FeB-type YbCu: theory against experiment

### Volume
| source | value | notes |
|---|---|---|
| lab | 23.21 Å³/atom | diffraction |
| lab | 23.26 Å³/atom | diffraction |
| r2SCAN+rVV10 | 21.06 Å³/atom | calculated |
| r²SCAN | 21.53 Å³/atom | calculated |